Calculated properties

formula & symmetry & expt. & functional & result \\
\hline
Na4FeI6F & F-43m & - & r2SCAN+U+rVV10 & average net Bader charge per Na atom 0.87 e; average net Bader charge per Fe atom 1.24 e; average net Bader charge per I atom -0.63 e; average net Bader charge per F atom -0.91 e \\
Cu₂Cr₃TaS₈ & R3̄m & - & r2SCAN & 11 component of the elastic stiffness tensor in Voigt notation 161 GPa; 12 component of the elastic stiffness tensor in Voigt notation 71.4 GPa; 13 component of the elastic stiffness tensor in Voigt notation 63.2 GPa; 33 component of the elastic stiffness tensor in Voigt notation 154 GPa; 44 component of the elastic stiffness tensor in Voigt notation 43.5 GPa; 14 component of the elastic stiffness tensor in Voigt notation 7.1 GPa \\
YRh4B & P6/mmm & - & r2SCAN & imaginary part of the interband dielectric function at 0.5 eV 79; imaginary part of the interband dielectric function at 0.75 eV 56; imaginary part of the interband dielectric function at 1 eV 37; imaginary part of the interband dielectric function at 1.25 eV 29; imaginary part of the interband dielectric function at 1.5 eV 33; imaginary part of the interband dielectric function at 2 eV 23 \\
Ba₂RhIr₃Sn₄ & P4̄m2 & - & r2SCAN & product of resistivity and electron mean free path along the least favourable axis 77.6 ×10⁻¹⁶ Ω m² \\
LiMgAuSn & F4̄3m & - & r2SCAN & average Bader volume per Li atom 3.7 Å^3; average Bader volume per Mg atom 6.8 Å^3; average Bader volume per Au atom 33.1 Å^3; average Bader volume per Sn atom 29.1 Å^3 \\
La₂CrSbO₇ & Imma & - & r2SCAN with spin–orbit coupling & mL(Cr) with spins along the a direction -0.032 Bohr magnetons; orbital magnetic moment of chromium with spins along c -0.030 Bohr magnetons \\
Sc6Ru7Al16 & Fm-3m & - & r2SCAN & zz component of the Sc electric-field-gradient tensor in its principal axis system 5.19 ×10²¹ V/m²; electric field gradient asymmetry η at the scandium nucleus 0.00; Sc quadrupolar coupling constant CQ (absolute value) 27.6 MHz; maximum scandium nuclear quadrupole resonance (NQR) frequency 5.92 MHz \\
PdSi₂ & Cmce & - & r2SCAN & zz component of the Pd electric-field-gradient tensor in its principal axis system -1.40 ×10²¹ V/m²; electric field gradient asymmetry η at the palladium nucleus 0.54; Pd quadrupolar coupling constant CQ (absolute value) 22.4 MHz; maximum palladium nuclear quadrupole resonance (NQR) frequency 6.39 MHz \\
Y₂ScAl & Imm2 & - & r2SCAN & unscreened intraband plasma energy 2.84 eV; lowest unscreened intraband plasma energy over electric-field directions 2.34 eV; lowest plasmon frequency 12.96 eV; percentage of solar radiation absorbed by an opaque slab 44 %; light transmittance τv of a 10 nm layer 25 %; width of the hyperbolic region 0.00 eV \\
Ti3MnPd2Al3 & P-62m & - & r2SCAN & Js 0.063 T; spin polarization at the Fermi level 46 % \\
CaScMg2Au4 & R-3m & - & r2SCAN & reflectance (λ = 450 nm) 49 %; reflectance (λ = 550 nm) 65 %; reflectance (λ = 633 nm) 74 %; reflectance (λ = 650 nm) 76 % \\
Y₂IrAuC & P4/mmm & - & r2SCAN & plasma frequency 4.27 eV; Fermi-surface rms average of vF 6.57 ×10⁵ m/s; bulk resistivity × electron mean free path 18.7 ×10⁻¹⁶ Ω m²; lowest plasma frequency ωp 4.19 eV; maximum Drude plasma frequency 4.41 eV; figure of merit ρλ along the optimal transport axis 16.5 ×10⁻¹⁶ Ω m² \\
BiCoSnO₅ & C2/c & - & r2SCAN+U & net magnetic moment μ 0.00 μ_B/atom \\
CuFe₅O₈ & F4̄3m & Cu0.5Fe2.5O4 (alloy, Fd-3m): saturation moment per atom = 0.7143 μB (10 K, saturation magnetization) & r2SCAN+U & Js 1.17 T \\
Ca₂Pd₅Ga₅ & Pmmm & - & r2SCAN & product of resistivity and electron mean free path along the least favourable axis 20.2 ×10⁻¹⁶ Ω m² \\
CsTcO4 & Pnma & - & r2SCAN & 11 component of the elastic stiffness tensor in Voigt notation 21.7 GPa; 12 component of the elastic stiffness tensor in Voigt notation 15.8 GPa; 13 component of the elastic stiffness tensor in Voigt notation 6.3 GPa; 22 component of the elastic stiffness tensor in Voigt notation 31.8 GPa; 23 component of the elastic stiffness tensor in Voigt notation 13.2 GPa; 33 component of the elastic stiffness tensor in Voigt notation 30.0 GPa \\